crystal	space group	system	measured	method	remark	result
monoclinic WRe₃B₈	No. 8	V_B× (site 4 of 4), relative to the pure elements, supercell of 24 atoms	-	MACE-MPA-0 (machine-learned potential)	-	formation enthalpy 2.4 eV
monoclinic Bi₂Sb₂S₃Te₃	No. 8	-	-	PET-OMAD-S (machine-learned potential)	-	lowest ω_opt(Γ) (< 0 if imaginary) -34.21 cm⁻¹
zinc blende SnC	No. 216	(110)-oriented surface, hydrogen-terminated film, 8.9 Å thick	-	HSE06@PBE	-	ionization energy 5.0 eV
monoclinic GeSi₅N₈	No. 6	In_Si (site 4 of 5), on 1 of 10 sublattice sites	-	mBJ	doubtful	net μ_spin per cell 1 μ_B
trigonal InGaSe₂	No. 164	two-dimensional structure, 4 layers thick	-	PBE0@PBE	-	ionization energy 6.1 eV
PtS₂	-	Al_Pt in a sheet, dopant: Al, 14.3%	-	PBEsol	-	vacuum work function 6.4 eV
TiSn₂Se₆	-	two-dimensional structure	-	PBE	-	lattice parameter a 3.734 angstrom; cell length b 19.93 angstrom; distance between the outermost atomic planes 3.226 angstrom
MgCdZn2Sn2O8	Pm	-	-	LDA (VWN)	doubtful: it includes the strain energy of another functional's geometry	excess enthalpy over a mechanical mixture of Pmc21 CdZnSnO₄ and Pmc21 MgZnSnO₄ 3.718 meV per atom
trigonal Co₂NiSi₆	No. 164	-	-	PBE	-	lattice parameter a 3.808 angstrom; c-axis lattice parameter 9.273 angstrom
B20 MnSi	-	-	volume 11.84 Å³/atom (diffraction)	PBE	-	volume per atom 12 Å³/atom
monoclinic KNaTiO₃	No. 15	-	-	PBEsol	-	volume per atom 14 Å³/atom
cubic TiNb₃	No. 225	-	-	PBEsol	doubtful: it includes the strain energy of another functional's geometry	alloy formation energy referenced to the Im3̄m phases of niobium and titanium 7.523 meV per atom
cubic CrAu₃	No. 221	-	-	SevenNet-0 (machine-learned potential)	-	volume per atom 17 Å³/atom
rock salt AlN	-	-	AlN (F-43m): smallest direct gap 5.93 eV (film, spectroscopic ellipsometry)	PBE+D3(BJ)	-	theoretical smallest direct gap 5.789 eV
orthorhombic Ta₂O₅	No. 65	(010)-oriented surface, d_slab = 6.6 Å	bulk Ta2O5 (Amm2): band gap 4.0 eV (powder, diffuse reflectance)	BLYP	-	theoretical smallest direct gap 2.806 eV
monoclinic TaVSb₂O₁₀	No. 8	-	-	PET-MAD-S 1.6 (machine-learned potential)	doubtful: the cell and its end members may not have kept one structure	excess enthalpy over a mechanical mixture of Pm TaSbO₅ and Pm VSbO₅ -1.046 meV per atom
trigonal Mg₂CdZn₃O₆	No. 156	Zn_Cd×, relative to the pure elements, supercell of 48 atoms	-	SevenNet-l3i5 (machine-learned potential)	-	formation enthalpy -0.5 eV
rhombohedral InB₃P₂Sb₂	No. 160	(112̄0)-oriented surface, d_slab = 3.7 Å	-	PBE	-	ionization energy 5.0 eV
trigonal MgCd₂ZnS₄	No. 156	V_S× (next to 1 Cd and 3 Mg), supercell size: 32 atoms	-	HSE06@PBE	-	theoretical largest spacing between adjacent energy levels near the Fermi level 2.438 eV; theoretical E_LUMO − E_HOMO 2.438 eV
hcp Y	P63/mmc	(10-11) surface, 5.4 Å film	Y (hcp, P63/mmc): work function 3.1 eV (polycrystal)	r2SCAN	-	vacuum work function 3.2 eV
ZnSnO₃	-	(001)-cut slab, around 12 angstroms thick, outermost oxygen swapped out for selenium	-	PBEsol	-	vacuum work function 4.7 eV
monoclinic MgHfRe₂Fe₂	No. 6	-	-	AM05	doubtful: it includes the strain energy of another functional's geometry	enthalpy of formation -0.1 eV per atom
tetragonal Na₂MoO₄	No. 141	F_O, on 1 of 16 sublattice sites	undoped Na2MoO4 (Fd-3m): optical gap 4.57 eV (absorption edge from [F(R)hv]^2 plot, UV-Vis diffuse reflectance)	LAK	-	theoretical largest spacing between adjacent energy levels near the Fermi level 3.002 eV; theoretical E_LUMO − E_HOMO 1.030 eV
rhombohedral Al₂PAs	No. 160	(112̄0)-oriented surface, d_slab = 6.0 Å	-	HSE06@PBE	-	CBM depth below vacuum 4.9 eV